First-principles data

Experimentally, InSb (F-43m) has a volume of 33.98 Å³/atom (diffraction). Calculations on InSb with PBEsol yield a volume of 34.7 Å³/atom. Calculations on monoclinic TiZrTe4 (space group P2/m) ([010]–[100] shear strain: +1.8%) with r2SCAN+rVV10 (remark: doubtful) yield a density of states within about 0.2 eV of the Fermi level of 0.306 states/eV per atom. With r2SCAN, we obtain for Li2LaBiSeS3 (space group Pm) a mean electronic relative permittivity of 6.797 and a long-wavelength refractive index (mean over directions) of 2.607. With r2SCAN+D3(BJ), we obtain for cubic CuAg3 (space group Pm-3m) (remark: doubtful) a mean Fermi velocity of 10.47 10⁵ m/s. Calculations on rhombohedral CdMgSTe (space group R3m) with HSE06 yield a theoretical band gap of 1.60 eV. Calculations on tetragonal In4YN5 (space group I-4m2) with PBEsol yield a bulk modulus of 130 GPa. Calculations on orthorhombic In5P4As (space group Imm2) with r2SCAN+D3(BJ) yield a formation energy of -0.36 eV/atom. Calculations on rhombohedral Ge6SiC (space group R3m) (+1% axial strain in the [0001] direction) with r2SCAN yield a mean transverse strain of -0.163 %. Calculations on cubic Al2NiMo (space group Fm-3m) (+1% (001) biaxial strain) with MACE-MPA-0 (machine-learned potential) yield a volume of 13.3 Å³/atom. Calculations on TaGe (space group P-6m2) with vdW-DF3-opt2 yield a density of states within about 0.2 eV of the Fermi level of 0.430 states/eV per atom and a mean Fermi velocity of 6.313 10⁵ m/s. With PBEsol, we obtain for CdHgS2 (space group C2) (remark: without LO-TO splitting) a highest zone-center phonon of 321 cm-1. Calculations on rhombohedral GaV2C (space group R3m) with PET-OMat-S (machine-learned potential) yield a volume of 12.0 Å³/atom. Calculations on tetragonal NiCuRu2 (space group P4mm) with PBEsol yield an elastic constant C13 of 198.5 GPa, an elastic constant C33 of 307.4 GPa, an elastic constant C44 of 164.2 GPa, a Drude plasma energy (mean over directions) of 6.017 eV, a Drude plasma energy (in the basal plane) of 6.494 eV and a Drude plasma energy (along c) of 4.926 eV. Calculations on tetragonal TiZrSi (space group I4/mmm) with r2SCAN+rVV10 (remark: doubtful: it includes the strain energy of another functional's geometry) yield a formation energy of -0.82 eV/atom. With MACE-MPA-0 (machine-learned potential), we obtain for cubic Ge3P4 (space group Fd-3m) a formation energy of 0.24 eV/atom. With PBEsol, we obtain for Y2VAsO8 (space group I-4m2) an electron effective mass of 2.13 m_e.